CdHg2Zn2Se5 (space group #160) | MS0 (remark: doubtful: the gap is so narrow that the bands may be crossed or inverted) | computed Eg 0.03 eV
VRh (space group #51) | PBEsol+DMFT | maximum PM-phase persistent d-shell moment 0.522 μB | largest instantaneous d-shell moment m_inst 1.963 μB | mass enhancement factor 1.450
AgCd2AlTe4 (space group I-42m) | PBEsol | hole eff. mass (directional harmonic avg.) 0.226 mₑ | G_VRH 15.60 GPa | modulus of elasticity (Hill average) 41.96 GPa | single-crystal elastic constant C11 58.73 GPa | single-crystal elastic constant C12 38.39 GPa
TiCl3, sheet, +2% uniaxial strain along a shortest lattice vector | PET-OMat-S (machine-learned potential) | strain energy 0.586 meV/atom | in-plane uniaxial stress (+ tensile, − compressive) 0.346 N/m
ZnSiO3 (zinc metasilicate) (space group #72), under uniaxial strain of -1% in the [001] direction | WC | computed direct gap Eg,dir 3.704 eV
TiTaCo5Pt (space group #25) | MS-B86bl | volume per atom 12.0 A^3/atom
BaAg2As2 (space group #139) | r2SCAN | cell parameter a 4.571 Å | lattice constant c 11.26 Å | ρ 7.100 g/cc | average distance from each atom to its closest neighbor 2.835 Å | minimum first-shell coordination distance d_min of Ba 3.485 Å | maximum first-shell Ba–neighbour separation r_max 3.625 Å; vs experiment: a = 4.603, c = 10.867 Å (295 K, diffraction)
U3ReO12 (space group #229), (110) in-plane biaxial strain of +0.75% | PBEsol | magnetic moment 0.05 μB per atom
BeZn5S5Se (space group #156) | RS-DDH | computed direct gap Eg,dir 3.111 eV
Fe7InN2 (space group Fm-3m) | HISS | magnetic moment 1.74 μB per atom
Ca8Zn6CdSn (space group #65) | r2SCAN | D(E) averaged from about 0.4 eV below to about 0.4 eV above EF 0.542 states/eV per atom
Co2Cu3In5 (space group P3m1) | r2SCAN | magnetic moment 0.29 μB per atom
Zn5CdS2Se4 (space group #1) | Stillinger-Weber (force field) (remark: without LO-TO splitting) | top zone-centre optical mode 436 cm⁻¹
BaCa3Zn2N2As2 (space group Pm) | r2SCAN | volume per atom 21.4 A^3/atom
C4H9N (space group P21/c) | HSE06+D3 | cell parameter a 8.531 Å | lattice parameter b 5.152 Å | lattice constant c 10.48 Å | ρ 1.100 g/cc | average distance from each atom to its closest neighbor 1.082 Å | angle between the a and c axes of the conventional cell 111.1 °; vs experiment: a = 8.661, b = 5.208, c = 10.672 Å (single crystal, 135 K, single-crystal X-ray diffraction, on the paper's own axes)
ScTiPt (space group P-62m) | PBEsol | D(E) averaged from about 0.2 eV below to about 0.2 eV above EF 0.745 states/eV per atom
Cs2CdTe2 (space group Ibam) | r2SCAN | volume per atom 46.5 A^3/atom
BaRh3Pb2 (space group #191) | PBEsol (remark: without LO-TO splitting) | top zone-centre optical mode 210 cm⁻¹
HfCrRuAl (space group #216), (111) in-plane biaxial strain of +1.6% | r2SCAN | maximum site-projected spin moment 3.234 μB | strain energy 8.919 meV/atom | mean in-plane stress (negative in compression) 5.619 GPa
Mg4Sn3GeSb8 (space group #1) | PET-MAD-S 1.6 (machine-learned potential) | K0 39 GPa
β-uranium disilicide (space group #191) | PBEsol | magnetic moment 0.51 μB per atom
simple cubic phosphorus | LDA | K0 124 GPa; vs experiment: bulk modulus = 70.7 GPa (6-coordinate, high-pressure phase)
WNi4Al3 (space group #139), under uniaxial strain of -1% in the [001] direction | EAM (force field) | strain energy 0.218 meV/atom | σ (uniaxial, tension positive) -0.503 GPa
Nb2BiN6 (space group #12) | HSE06 | computed Eg 0.00 eV